DFT results

According to DFT (PBEsol), tetragonal AgCo4Ti5 (P4/mmm, #123) has an enthalpy of formation of -0.32 eV per atom.
According to DFT (r2SCAN), monoclinic HgPbTe2 (C2/m, #12) has a density of states within about 0.4 eV of the Fermi energy of 0.307 states/eV per atom.
At the PET-OMat-S (machine-learned potential) level, Ta3Au3Zn3Al2Ga (P-1) shows a bulk modulus B_0 of 142 GPa.
At the DFT (r2SCAN) level, tetragonal MoO6Re (P4/mmm, #123) shows a crystallographic density D_x of 5.820 g/cc, a mean nearest-neighbour distance of 1.878 Å, an a-axis length of 3.777 Å, a c-axis lattice parameter of 7.564 Å and a ⟨d⟩ from the Re site to its 6 NNs of 1.879 Å.
According to PBEsol+SOC, orthorhombic Pd3Pt2RuSi3 (Amm2, #38) has a density of states within about 0.2 eV of the Fermi energy of 0.517 states/eV per atom.
At the MACE-MPA-0 (machine-learned potential) level, SrCu3O4 (Cmmm) shows a G_VRH of 32.18 GPa, a VRH Young's modulus of 84.31 GPa, a ν (Hill average) of 0.310, a longitudinal wave velocity of the polycrystalline aggregate of 4.772 km/s, a polycrystalline transverse sound velocity of 2.504 km/s and a Debye temperature (elastic) of 347.2 K.
At the r²SCAN+D4 level, C4H8N10S8 (P-1) shows a volume of 13.5 Å^3/atom.
Experiment gives Ba3In2O6 (I4/mmm) a band gap of 2.8 eV (tetragonal, powder). According to r²SCANh, tetragonal Ba3In2O6 (I4/mmm, #139) has a calculated E_g of 2.00 eV.